Calculated properties

With HSE06@PBE, we obtain for Cs2SrPbCl6 (P4/mmm) (on the lattice of Cs2BaPbCl6) a computed lowest direct bandgap of 3.712 eV.
Calculations on a free-standing 2D crystal of As2Se3 (arsenic triselenide) (+0.8% equibiaxial in-plane strain) with DFT-PBEsol yield a computed lowest direct bandgap of 1.688 eV.
With B3PW91, we obtain for ordered Cd0.75Hg0.25Te (P3m1, no. 156) a computed lowest direct bandgap of 1.335 eV. As measured, Cd0.75Hg0.25Te (alloy, F-43m) has an optical gap of 1.15 eV (film, electrodeposited as x = 0.72, annealed at 300 C with Hg loss, optical absorption).
Calculations on ordered Mg0.2Hg0.8S (I-4, no. 82) (under uniaxial strain of +3% in the [110] direction, other dimensions fixed) with DFT-HSE06 yield a computed lowest direct bandgap of 1.055 eV.
Calculations on gamma-Si3N4 (Fd-3m) (at 16 GPa) with WC yield a computed lowest direct bandgap of 3.425 eV. In the lab, Si3N4 (cubic spinel, Fd-3m) at ambient pressure shows a band gap of 4.8 eV (powder, soft X-ray absorption and emission spectroscopy).
Calculations on Ga5InN6 (P3m1, no. 156) with HSE06@PBE yield a computed lowest direct bandgap of 1.946 eV.
Calculations on cubic diamond (carbon) (uniaxial strain ε = -1% along [110]) with PBE0@PBE yield a computed lowest direct bandgap of 7.430 eV. Experiment gives unstrained C (diamond, Fd-3m) a smallest direct gap of 7.02 eV (single crystal, 295 K, reflectance).
Calculations on BaSrZr2O6 (Amm2, no. 38) (uniaxial strain ε = +1.2% along [001]) with AM05 yield a computed lowest direct bandgap of 3.464 eV.
With GW (G0W0@PBE), we obtain for antifluorite dimagnesium carbide a computed lowest direct bandgap of 2.013 eV.
Calculations on GaN (gallium nitride) (P-6m2, no. 187) with HSE06@PBE yield a computed lowest direct bandgap of 2.989 eV. Measurements on GaN (P63mc) find a band gap of 3.42 eV (direct).
Calculations on Mg2ZnO3 (P-3m1) (+1.5% biaxial strain in the (0001) plane, other dimensions held) with DFT-PBEsol yield a computed lowest direct bandgap of 2.951 eV.
With HSE06@PBE, we obtain for BaAl2SnO6 (R32, no. 155) (at 6 GPa) a computed lowest direct bandgap of 1.658 eV.
With DFT-PBE, we obtain for In2GaP3 (P3m1, no. 156) (uniaxial strain ε = -0.75% along [0001]) a computed lowest direct bandgap of 0.622 eV.
Calculations on NaMgF3 (Pnma) with HSE06@PBE yield a computed lowest direct bandgap of 9.236 eV.
Calculations on hexagonal gallium phosphide (shear strain of +1.8% between the [0001] and [11-20] directions) with GW (G0W0@PBEsol) yield a computed lowest direct bandgap of 2.109 eV. As measured, GaP (P63mc) has a band gap of 2.19 eV (nanostructure, film, 10 K, photoluminescence excitation).
Calculations on Li2CdSiO4 (C2/m, no. 12) (ε_biax = -2.4% in the (001) plane) with HSE06@PBE yield a computed lowest direct bandgap of 4.284 eV.
With HSE06@PBE, we obtain for W2MoO9 (Cmmm, no. 65) (uniaxial strain ε = +1.2% along [010]) a computed lowest direct bandgap of 2.577 eV.
Calculations on ordered Cd0.5Zn0.5Te (P-3m1, no. 164) with optB88-vdW (remark: doubtful: the gap is so narrow that the bands may be crossed or inverted) yield a computed lowest direct bandgap of 0.123 eV.
With HSE06@PBE, we obtain for CaPbSn2O6 (Pmm2, no. 25) (at 2.5 GPa) a computed lowest direct bandgap of 3.729 eV.
Calculations on ordered RbBr0.5I0.5 (P4/mmm, no. 123) with DFT-r2SCAN yield a computed lowest direct bandgap of 4.021 eV.
With PBE0@PBE, we obtain for AlB4N3P2 (Cm, no. 8) a computed lowest direct bandgap of 3.011 eV.
With HSE06@PBE, we obtain for YLuSi2O7 (C2/m) a computed lowest direct bandgap of 6.635 eV.
Calculations on CdHgSTe (P2, no. 3) (ε_biax = +3% in the (100) plane) with DFT-PBE yield a computed lowest direct bandgap of 0.446 eV.
Calculations on Zr3N4 (zirconium(IV) nitride) (I-43d, no. 220) with HSE06@PBE yield a computed lowest direct bandgap of 2.866 eV. As measured, Zr3N4 (cubic Th3P4 type, I-43d) has a band gap of 1.6 eV (direct; spectroscopy combined with theory, soft X-ray spectroscopy).
With HSE06@PBE, we obtain for Ta2O5 (tantalum pentoxide) (Pmmn, no. 59) a computed lowest direct bandgap of 4.565 eV. Experiment gives Ta2O5 (Amm2) a band gap of 4.0 eV (powder, diffuse reflectance).
Calculations on Nowotny–Juza lithium zinc arsenide with PBE+D3(BJ) yield a computed lowest direct bandgap of 0.749 eV. Experimentally, it has a band gap of 1.51 eV (300 K, optical absorption edge).
Calculations on InAlAsSb (Pmm2, no. 25) with DFT-PBE yield a computed lowest direct bandgap of 0.214 eV.
Calculations on In2Ga6Te3Se5 (P3m1, no. 156) (at 0.5 GPa) with HSE06@PBE yield a computed lowest direct bandgap of 1.029 eV.
With PBE+D3, we obtain for Ge2N2O (Cmc2_1, no. 36) a computed lowest direct bandgap of 2.641 eV.
With HSE06@PBE, we obtain for ordered Sn0.125Si0.875C (P3m1, no. 156) (uniaxial strain ε = -2% along [0001]) a computed lowest direct bandgap of 3.710 eV.
Calculations on KLi2BN2 (I4/mmm) (+0.5% biaxial strain in the (110) plane) with HSE06@PBE yield a computed lowest direct bandgap of 5.290 eV.
Calculations on PbHfO3 (lead hafnate) (I4/m, no. 87) with DFT-PBEsol yield a computed lowest direct bandgap of 2.305 eV. As measured, PbHfO3 (perovskite, Pbam) has a band gap of 3.4 eV (optical measurement).